Formula, Symmetry, System, Theory, Result, experiment
AgGaGeSe4, I-4, -, evGW0@r2SCAN, calculated direct band gap 2.442 eV, "Ag0.5Ga0.5Ge0.5Se2 (alloy, I-42d): band gap = 1.86 eV"
L12 TiCo3, Pm-3m, -1.2% biaxial strain in the (110) plane, PBEsol, maximum site-projected spin moment 0.184 μ_B, -
Ca-Mg-La compound Ca2Mg3La, P4/mmm, -, SevenNet-0 (machine-learned potential), lowest optical-branch frequency at the BZ center (negative for an imaginary mode) 62.02 1/cm, -
ordered Pt5Sn0.5Ge0.5, P-1, -, AM05, calculated band gap 0.00 eV, -